First-principles data

formula & space group & system & theory & remark & magnetization M [μB per atom] & experimental value \\
\hline
Fe$_{2}$Co$_{3}$Si & P$\bar{3}$m1 & - & r2SCAN & - & 1.81 & - \\
NiSiO$_{3}$ (nickel metasilicate) & R$\bar{3}$ & -1.5% uniaxial strain parallel to [0001] & WC & - & 0.40 & - \\
CuC$_{2}$N$_{2}$S$_{2}$ & P$\bar{1}$ & - & rVV10 & - & 0.00 & - \\
PdNiF$_{6}$ & R$\bar{3}$ & - & LDA+U & - & 0.25 & saturation moment per atom 0.177 μB (LiSbF6 type, 4.2 K, magnetization vs 1/H) \\
CrAl3 & I4/mmm & - & rSCAN & - & 0.00 & - \\
Ba$_{2}$FeGa & R3m & - & r2SCAN & - & 0.00 & - \\
Co2AgAl & P3m1 & - & AM05 & - & 0.80 & - \\
MgMnPt$_{2}$ & Pmmm & at 4.5 GPa & LDA (VWN) & - & 0.00 & - \\
SrHfCoAs$_{2}$ & I$\bar{4}$m2 & - & vdW-DF2 & - & 0.20 & - \\
CrNiAuPd & Pmmm & - & LDA & - & 0.79 & - \\
TiV$_{3}$C$_{2}$ & P3m1 & in the TiTa$_{3}$C$_{2}$ lattice & mBEEF & - & 0.18 & - \\
VMoF$_{6}$ & R$\bar{3}$ & - & PBEsol+SOC & - & 0.62 & - \\
Ag2CrInO4 & C2/m & - & HISS & not the ground state & 0.00 & - \\
BaIrSiO$_{6}$ & P312 & - & HSE03 & - & 0.33 & - \\
CaCoPtO$_{6}$ & P312 & - & HSE06 & - & 0.33 & - \\
Sc3Ti3W2Zn4 & I4/mmm & - & HSE06 & - & 0.09 & - \\
Y2ZnFe3 & R-3m & - & PBEsol & - & 0.66 & - \\
PtNi & R$\bar{3}$m & - & HISS & - & 0.66 & Ni0.5Pt0.5 (alloy, Fm-3m): saturation moment per atom 0.22 μB (average moment per atom) \\
CrAuSe4 & P2/m & - & r2SCAN+rVV10 & - & 0.00 & - \\
CoPdNi2 & R3m & - & r2SCAN & - & 0.93 & - \\
Li$_{2}$OsCl$_{6}$ & R$\bar{3}$ & - & PBEsol & - & 0.22 & - \\
Na$_{2}$MnSnTe$_{4}$ & P$\bar{4}$ & - & LDA & - & 0.00 & - \\
YFe$_{2}$Zn & R3m & - & vdW-DF2 & - & 0.65 & - \\
Co$_{2}$B (dicobalt boride) & I4/mcm & - & r2SCAN & - & 0.88 & saturation moment per atom 0.507 μB (Al2Cu type, bulk magnetic measurements) \\
Fe$_{2}$Si (diiron silicide) & P$\bar{3}$m1 & sheared by +2.25% between the [0001] and [11$\bar{2}$0] axes & PBEsol+SOC & - & 0.67 & - \\
CuAuF$_{4}$ & C2/m & - & r2SCAN+rVV10 & - & 0.00 & - \\
MnGa & P2$_{1}$3 & - & r2SCAN & - & 1.59 & - \\
Y$_{2}$MnRe$_{3}$Al$_{4}$C$_{2}$ & Fmmm & in the Y$_{2}$MnFe$_{3}$Al$_{4}$C$_{2}$ lattice & AM05 & - & 0.08 & - \\
TaFeNi2 & I4/mmm & - & r2SCAN+rVV10 & - & 0.57 & - \\
TiMo2SnS8 & P2/m & - & LDA & - & 0.00 & - \\
barium lanthanum ruthenium oxide Ba2LaRuO6 & R-3, #148 & uniaxial [11-20] strain of -2% & mTASK & not the ground state & 0.30 & - \\
VFe$_{4}$Pd & F$\bar{4}$3m & in the NbFe$_{4}$Pd lattice & rev-vdW-DF2 & doubtful & 1.02 & - \\